{"compound": "CsLiTa₂O₆", "space_group": "Fm3̄m, #225", "system": "pressure: 2.5 GPa", "method": "GGA-PBEsol", "calculated energy gap [eV]": 2.1}
{"compound": "NaLiSbNbS6", "space_group": "R3", "method": "MACE-MPA-0 (machine-learned potential)", "formation energy from the elements [eV per atom]": -0.7}
{"compound": "MgCu2-type ScAl₂", "system": "pressure: 9 GPa", "method": "GGA-PBE", "mean density of states in a window of roughly ±0.2 eV centred on E_F [states/eV per atom]": 0.585}
{"compound": "HfZrSn₂Te₈", "system": "two-dimensional (2D) nanosheet", "method": "HSEsol", "remark": "doubtful: this k-mesh is coarse for a metal", "WF [eV]": 5.4}
{"compound": "ordered GaTe₀.₁₂₅Se₀.₈₇₅", "space_group": "P3m1, #156", "system": "uniaxial strain ∥ [112̄0]: +0.5%", "method": "PBE+D3(BJ)", "average strain perpendicular to the loading direction [%]": -0.118}
{"compound": "Pt₄Ni₄GeSi₇", "space_group": "Pm, #6", "method": "SevenNet-0 (machine-learned potential)", "formation energy from the elements [eV per atom]": -0.6}
{"compound": "ordered Hf₀.₇₅Ti₀.₂₅O₂", "space_group": "P4̄m2, #115", "method": "DFT-LDA", "volumetric mass density [g/cm³]": 9.563, "mean nearest-neighbor separation [Å]": 2.012, "lattice parameter along the a axis [Å]": 3.491, "unit cell dimension c [Å]": 10.13, "avg. NN distance at the Ti site (8 neighbors) [Å]": 2.130}
{"compound": "LaCuOSe", "space_group": "P4/nmm", "system": "-1.6% biaxial strain in the (001) plane", "experiment": "unstrained LaCuOSe (P4/nmm): band gap 2.8 eV (direct)", "method": "GW (G0W0 from PBE)", "calculated energy gap [eV]": 2.5}
{"compound": "fcc La", "space_group": "Fm-3m", "experiment": "bulk modulus 24.8 GPa (fcc)", "method": "PET-OMat-S (machine-learned potential)", "bulk modulus B [GPa]": 21}
{"compound": "MnNiTi₂O₆", "space_group": "R3, #146", "method": "GGA-PBEsol", "remark": "not the ground state", "lattice parameter along the a axis [Å]": 5.040, "unit cell dimension c [Å]": 13.84, "volumetric mass density [g/cm³]": 4.996, "mean nearest-neighbor separation [Å]": 1.914}
{"compound": "Y₃InO", "space_group": "Pm3̄m, #221", "method": "r²SCAN+rVV10", "calculated energy gap [eV]": 0.0}
{"compound": "CoAgB₂", "space_group": "Amm2, #38", "method": "GGA-PBE", "cell volume per atom [Å³ per atom]": 10}
{"compound": "body-centered cubic nickel", "experiment": "Ni (Fm-3m): ordered moment 0.62 μB (for Ni, neutron scattering)", "method": "GGA-PBEsol", "mean density of states in a window of roughly ±0.2 eV centred on E_F [states/eV per atom]": 1.666, "⟨v_F⟩ [10⁵ m/s]": 2.631, "spin polarisation near the Fermi level [%]": -69.53, "largest single-site spin moment (m_max) [Bohr magnetons]": 0.562}
{"compound": "HfVS₄", "space_group": "P6̄m2, #187", "method": "PBE+D3(BJ)", "mean density of states in a window of roughly ±0.2 eV centred on E_F [states/eV per atom]": 0.307, "spin polarisation near the Fermi level [%]": -52.53, "largest single-site spin moment (m_max) [Bohr magnetons]": 0.817}
{"compound": "Ga2AlBAs4", "space_group": "Pm", "system": "+1.5% uniaxial strain along [100], other dimensions held", "method": "GFN1-xTB (tight binding)", "strain-induced change in total energy [meV atom⁻¹]": 1.664, "uniaxial tensile stress (negative in compression) [GPa]": 1.700}
{"compound": "ordered PbS₀.₇₅Se₀.₂₅", "space_group": "R3̄m, #166", "system": "-4.5% equibiaxial strain in (0001)", "method": "GGA-PBEsol", "cell volume per atom [Å³ per atom]": 25}